| Crystal | Space group | Case | Theory | Remark | Result | experimental value |
|---|---|---|---|---|---|---|
| magnesiocoulsonite (MgV2O4) | - | - | GGA-PBEsol | not the ground state; doubtful: it includes the strain energy of another functional's geometry | energy relative to the Imma phase -68.28 meV per atom | - |
| NiCu3 | Pmmm | - | PET-OMat-S (machine-learned potential) | - | formation enthalpy 0.01 eV per atom | - |
| SbSBr | Pnma | biaxial ε∥ = +1.2%, (100) plane | PET-MAD-S 1.6+D3(BJ) (machine-learned potential) | - | volume 27.2 Å³/atom | unstrained SbSBr (Pnma): volume = 26.75 Å³/atom (diffraction) |
| ScAsO4 | I-4 | on the lattice of ScPO4 | GGA-PBEsol | - | static dielectric constant κ 4.8 | - |
| Li4TaBiV2O12 | R3 | +2.4% (0001) biaxial strain, out-of-plane dimension fixed | GGA-PBEsol | - | energy relative to the unstrained structure 8.246 meV per atom; average in-plane stress (tensile positive) 5.134 GPa | - |
| ordered Ta0.5Nb0.5Co2 | P-6m2 | - | SevenNet-0 (machine-learned potential) | - | volume 12.8 Å³/atom | - |
| ordered Ge2AsBr0.5I0.5 | Cm | - | GGA-PBEsol | - | calculated band-gap energy 0.00 eV | - |
| MnNiF4 | Cmmm | - | PET-OMat-S (machine-learned potential) | not the ground state | isotropic shear modulus μ (Hill approximation) 34.39 GPa; VRH Young's modulus 91.94 GPa | - |
| Ta5TiC6 | C2/m | biaxial ε∥ = -3%, (001) plane | r²SCAN | - | volume 10.6 Å³/atom | - |
| VZn3 | Pm-3m | - | GGA-PBE | - | C44 102.2 GPa; Voigt-Reuss-Hill Poisson ratio ν_VRH 0.249; vL (polycrystal) 5.504 km/s; aggregate shear-wave velocity VS 3.181 km/s; Debye temperature from elastic constants 437.3 K | - |
| NaNbO2 | P6_3/mmc | - | PET-OMAD-S (machine-learned potential) | - | C44 75.25 GPa | - |
| Hf2Mo3N5 | R-3m | - | GGA-PBE | doubtful: it includes the strain energy of another functional's geometry | formation enthalpy -0.89 eV per atom | - |
| HfZrNbN3 | I4mm | biaxial ε∥ = -2%, (110) plane | r²SCAN | - | strain perpendicular to the (110) plane 0.855 % | - |
| rock-salt CsF | Fm-3m | - | DFT-LDA | - | calculated band-gap energy 5.40 eV | band gap = 9.8 eV (single crystal, direct) |
| 18R-ZnS | R3m | under uniaxial strain of -0.5% in the [0001] direction | PET-MAD-S 1.6 (machine-learned potential) | - | volume 19.5 Å³/atom | unstrained ZnS (8-layer polytype, P63mc): volume = 19.71 Å³/atom (diffraction) |
| ordered AlTe0.5Se0.5 | - | 2D form | GGA-PBEsol | - | lowest ω_opt(Γ) (< 0 if imaginary) 51.02 1/cm | - |
| PbZrO2Se | P4/mmm | - | DFT-LDA | - | calculated band-gap energy 0.84 eV | - |
| InAsAlN3 | P2_1 | - | GGA-PBEsol | - | volume 13.0 Å³/atom | - |
| Co4NiSi10 | R-3m | - | DFT-LDA | - | volume 12.3 Å³/atom | - |
| pyrite-type MgF2 | - | at a pressure of 5 GPa | r²SCAN | doubtful | harmonic average of the effective mass of holes over crystal directions 2.951 m₀ | - |
| layered perovskite Sr2MoO4 | I4/mmm | -1.2% uniaxial strain along [110] | GGA-PBEsol | - | DOS within ~0.2 eV of EF 0.340 states/eV per atom; energy relative to the unstrained structure 1.096 meV per atom; axial stress under uniaxial loading (tensile positive) -2.071 GPa | - |
| SrPbZr2O6 | I-42m | - | GGA-PBEsol | - | formation enthalpy -2.94 eV per atom | - |
| MoHfP2 | P-3m1 | - | PBE+SOC | - | DOS within ~0.2 eV of EF 0.397 states/eV per atom | - |
| Ca2CuO2Cl2 | I4/mmm | - | GGA-PBE | - | DOS within ~0.2 eV of EF 0.118 states/eV per atom | - |